Q: What does optB88-vdW give for monoclinic Ag<sub>2</sub>SeTe<sub>2</sub> (space group C2/m)?
A: The density of states within about 0.2 eV of the Fermi energy is 0.622 states/eV per atom.

Task: estimate the PBEsol result for orthorhombic CuLa<sub>2</sub>PdZn<sub>4</sub> (space group Amm2).
Answer: room-temperature resistivity 41 μΩ-cm

Task: estimate the PBEsol result for cubic Fe<sub>2</sub>MnSi (space group Fm-3m) (+1.6% biaxial strain in (110), no Poisson relaxation).
Answer: density of states within about 0.2 eV of the Fermi energy 1.006 states/eV per atom, ⟨v<sub>F</sub>⟩ 1.320 10⁵ m/s, spin polarisation near the Fermi level 97.73 %, maximum atom-resolved spin moment 2.476 Bohr magnetons, strain energy 9.944 meV atom⁻¹ and mean biaxial stress (tension positive) 9.084 GPa

Q: What does revTPSS give for rhombohedral CsNa<sub>2</sub>Sb (space group R3m)?
A: The directional harmonic mean hole mass ⟨1/m<sub>h</sub>*⟩⁻¹ is 0.511 m₀.

Task: estimate the LDA result for LiNbF6 (space group Fm-3m).
Answer: bulk modulus 47 GPa

Q: What does PBEsol+D3 give for RbLiTeF6 (space group P312) (remark: doubtful)?
A: The directional harmonic mean hole mass ⟨1/m<sub>h</sub>*⟩⁻¹ is 6.589 m₀.

Q: What does PET-OMat-S (machine-learned potential) give for trigonal AlN<sub>4</sub>RuW<sub>2</sub> (space group P3m1)?
A: The mean atomic volume is 12 A^3/atom.

Q: What does HSE06+BSE give for monoclinic BrClHNa (space group Cm) (+1.5% biaxial strain parallel to (100))?
A: The binding energy of the first direct exciton is 0.981 eV, the energy of the first bright exciton is 4.749 eV and the real part of the complex refractive index at 589 nm with excitonic effects is 1.847.

Q: What does AM05+SOC give for rhombohedral Cu<sub>3</sub>Rh<sub>2</sub> (space group R-3m) (in the Au<sub>2</sub>Cu<sub>3</sub> lattice)?
A: The magnetic moment is 0.4 μB per atom.

Task: estimate the DD-r²SCANH result for orthorhombic Br<sub>3</sub>CaK (space group Cmcm).
Answer: theoretical direct gap E<sub>g</sub>,dir 7.375 eV

Task: estimate the r²SCAN+D3(BJ) result for Ge3SeS5 (space group R3) (on the lattice of Pt3SeS5).
Answer: density of states within about 0.2 eV of the Fermi energy 0.079 states/eV per atom

Task: estimate the r²SCAN result for trigonal HgMg<sub>3</sub>Mn<sub>2</sub>S<sub>6</sub> (space group P3m1) (remark: not the ground state).
Answer: mean atomic volume 23 A^3/atom

Q: What does r²SCAN give for rhombohedral GePt<sub>3</sub>Sr<sub>2</sub> (space group R-3m) (remark: without LO-TO splitting)?
A: The highest phonon wavenumber at q = 0 (without LO–TO splitting) is 181 cm-1.

Task: estimate the mTASK result for Li6S2Se (space group I4/mmm) (remark: doubtful).
Answer: directional harmonic mean hole mass ⟨1/m<sub>h</sub>*⟩⁻¹ 0.878 m₀

Task: estimate the vdW-DF3-opt2 result for CsNO2 (space group Imm2) (remark: doubtful).
Answer: directional harmonic mean hole mass ⟨1/m<sub>h</sub>*⟩⁻¹ 2.647 m₀

Task: estimate the HSE06 result for monoclinic CdCu<sub>2</sub>SSe<sub>3</sub>Si (space group Cm) (-0.8% strain applied along the [100] axis).
Answer: mean atomic volume 22 A^3/atom

Task: estimate the PBEsol result for Co2PtPdSi2 (space group P4mm) (+2.25% uniaxial strain along [110]).
Answer: lowest Γ-point phonon frequency excluding acoustic modes (imaginary reported as negative) 88.62 cm-1

Task: estimate the PET-OMAD-S (machine-learned potential) result for orthorhombic ordered Ga<sub>0.5</sub>Al<sub>0.5</sub>P (space group Pmm2).
Answer: ΔH<sub>f</sub> -0.5 eV/atom

Task: estimate the PBE0 result for LiSb3O4Cl2 (space group Amm2) (+3% biaxial strain in the (100) plane, other dimensions held) (remark: without LO-TO splitting).
Answer: highest phonon wavenumber at q = 0 (without LO–TO splitting) 585 cm-1

In experiments on MgO3Zn2 (alloy, P63mc), the band gap is 3.99 eV (film, optical transmission).
Q: What does B1WC give for tetragonal MgO<sub>3</sub>Zn<sub>2</sub> (space group I4/mmm) (+1.6% biaxial strain in (001), no Poisson relaxation)?
A: The theoretical direct gap E<sub>g</sub>,dir is 3.881 eV.

Task: estimate the PBEsol result for monoclinic ordered Mg<sub>0.6</sub>Hg<sub>0.4</sub>O (space group C2/m).
Answer: ΔH<sub>f</sub> -1.7 eV/atom

Task: estimate the PBEsol result for tetragonal Br<sub>2</sub>ClInMg (space group P4/mmm) (remark: without LO-TO splitting).
Answer: highest phonon wavenumber at q = 0 (without LO–TO splitting) 340 cm-1

Task: estimate the PBEsol result for tetragonal MgMnSn (space group P4/nmm).
Answer: density of states within about 0.4 eV of the Fermi energy 0.595 states/eV per atom, Voigt–Reuss–Hill shear modulus 26.84 GPa, E<sub>VRH</sub> 70.15 GPa, frequency of the highest optical mode at Γ in the computed cell 260.7 cm-1, maximum atom-resolved spin moment 3.126 Bohr magnetons and ν (Hill average) 0.307

Task: estimate the HSEsol+SOC result for SrHOBr (space group P63mc).
Answer: conduction-band effective mass 0.34 m₀